First-principles data

NbWS2Se2 (P3m1) was studied in PBE+D3(BJ), where its cell length a equals 3.286 Å and its cell length c equals 12.34 Å.
Within DFT (r2SCAN), Sb_Mg in ordered Mg0.25Cd0.75O (Amm2) (on 1 of 4 sublattice sites) is found to have a cell length a of 3.657 Å, a lattice parameter b of 8.531 Å, a cell length c of 8.240 Å, a doped-site bond distance d_avg, averaged over the 4 nearest neighbours of 2.108 Å and a ΔV_atom/V_atom of 1.277 %.
Within PBE+D3(BJ), Pb substituting for Bi (next to 6 Se) in Bi2Sb2Se3Te3 (Cm) (1 in 6) is found to have a cell length a of 7.246 Å, a lattice parameter b of 4.212 Å, a cell length c of 19.58 Å, a doped-site bond distance d_avg, averaged over the 6 nearest neighbours of 3.037 Å and a ΔV_atom/V_atom of -0.508 %.
Within DFT (PBE), Cd_Zn (site 3 of 3) in MgHg2Zn3S6 (Cm) (on 1 of 6 sublattice sites) is found to have a cell length a of 20.95 Å, a lattice parameter b of 4.022 Å, a cell length c of 6.605 Å, a doped-site bond distance d_avg, averaged over the 4 nearest neighbours of 2.532 Å and a ΔV_atom/V_atom of 2.192 %.
monoclinic InGaO3 (C2/m) was studied in DFT (PBEsol), where its cell length a equals 13.00 Å, its lattice parameter b equals 3.233 Å, its cell length c equals 6.019 Å, its density equals 6.237 g/cm³, its mean nearest-neighbour distance equals 1.903 Å and its angle between the a and c axes of the conventional cell equals 101.8 °.
Within DFT (PBE), As substituting for P (next to 4 In) in In3Al3P2Sb4 (P3m1) (1 in 6) is found to have a cell length a of 4.387 Å, a cell length c of 21.62 Å, a doped-site bond distance d_avg, averaged over the 4 nearest neighbours of 2.702 Å and a ΔV_atom/V_atom of 0.613 %.
Zn substituting for In in InAlSb2 (Pmm2) (1 in 8) was studied in DFT (PBE), where its cell length a equals 5.462 Å, its lattice parameter b equals 5.780 Å, its cell length c equals 3.247 Å, its doped-site bond distance d_avg, averaged over the 8 nearest neighbours equals 3.039 Å and its ΔV_atom/V_atom equals -1.511 %.
Within DFT (PBEsol), A15 Nb3Ir is found to have a cell length a of 5.110 Å. When it is measured, a = 5.14 Å (A15).
Nb2CN (R-3m) was studied in DFT (PBEsol), where its cell length a equals 3.128 Å and its cell length c equals 15.33 Å.
Within PBE+D3(BJ), Zn_In in ordered In0.5Ga0.5S0.5Se0.5 (R3m) (on 1 of 7 sublattice sites) is found to have a cell length a of 3.821 Å, a cell length c of 23.43 Å, a doped-site bond distance d_avg, averaged over the 4 nearest neighbours of 2.382 Å and a ΔV_atom/V_atom of -2.210 %.
Within DFT (r2SCAN), Sn2Si3Ge5 (Imm2) is found to have a cell length a of 4.075 Å, a lattice parameter b of 20.45 Å and a cell length c of 5.757 Å.
Ge2As2O (Cmc21) was studied in DFT (PBE), where its cell length a equals 10.73 Å, its lattice parameter b equals 6.697 Å, its cell length c equals 6.353 Å, its density equals 4.524 g/cm³, its mean nearest-neighbour distance equals 2.093 Å and its nearest-neighbor distance averaged over Ge atoms equals 1.835 Å.
PtCuAl4 (I422) was studied in DFT (PBE), where its cell length a equals 6.124 Å, its cell length c equals 5.011 Å, its density equals 6.478 g/cm³, its mean nearest-neighbour distance equals 2.588 Å and its average distance between Pt and its 10 nearest neighbours equals 2.605 Å.
Within DFT (PBE), Ag_Zn (site 1 of 2) in Zn2HfSnO6 (R3) (doped with 12.5% silver) is found to have a cell length a of 5.360 Å, a cell length c of 14.43 Å, a doped-site bond distance d_avg, averaged over the 3 nearest neighbours of 2.221 Å and a ΔV_atom/V_atom of 1.226 %.
Within DFT (PBEsol), ordered Hg0.4Zn0.6S (P1) is found to have a cell length a of 3.907 Å, a lattice parameter b of 3.907 Å and a cell length c of 16.43 Å.
Within DFT (PBEsol), IrS2 (Pnma) is found to have a cell length a of 19.72 Å, a lattice parameter b of 3.575 Å and a cell length c of 5.604 Å. Measurements on it find a = 19.791, b = 3.567, c = 5.624 Å (diffraction, on the paper's own axes).
Within DFT (PBEsol), Ga2AlP3 (P3m1) is found to have a cell length a of 3.853 Å and a cell length c of 9.436 Å.
Within DFT (PBE), HfIrSi2 (Pmn2_1) is found to have a cell length a of 4.039 Å, a lattice parameter b of 5.773 Å, a cell length c of 5.281 Å, a density of 11.51 g/cm³, a mean nearest-neighbour distance of 2.551 Å and a minimum atomic pair distance r_min of 2.472 Å.
Zn_Mg in Au2Mg (I4/mmm) (doped with 11.1% zinc) was studied in DFT (r2SCAN), where its cell length a equals 3.437 Å, its cell length c equals 8.847 Å, its doped-site bond distance d_avg, averaged over the 10 nearest neighbours equals 2.835 Å and its ΔV_atom/V_atom equals -0.612 %.
P_S in ordered MoS0.5Se0.5Te (P3m1) (on 1 of 4 sublattice sites) was studied in PBE+D3(BJ), where its cell length a equals 3.350 Å, its cell length c equals 12.83 Å, its doped-site bond distance d_avg, averaged over the 3 nearest neighbours equals 2.442 Å and its ΔV_atom/V_atom equals -0.919 %.
ordered MoS0.5Se1.5 (P3m1) was studied in r²SCAN+D3(BJ), where its cell length a equals 3.267 Å and its cell length c equals 12.83 Å.
AlSb (P3m1) (under +0.8% of biaxial strain in the (0001) plane) was studied in DFT (PBEsol), where its cell length a equals 4.385 Å and its cell length c equals 7.131 Å.
Within DFT (PBE), Pb4S3Se (R-3m) is found to have a cell length a of 4.281 Å, a cell length c of 41.95 Å, a density of 7.510 g/cm³, a mean nearest-neighbour distance of 3.018 Å and a minimum atomic pair distance r_min of 3.007 Å.
Within DFT (PBEsol), Mn substituting for Ti in Zr2TiN3 (P-3m1) (1 in 4) is found to have a cell length a of 3.162 Å, a cell length c of 7.660 Å, a doped-site bond distance d_avg, averaged over the 6 nearest neighbours of 2.218 Å and a ΔV_atom/V_atom of 0.544 %.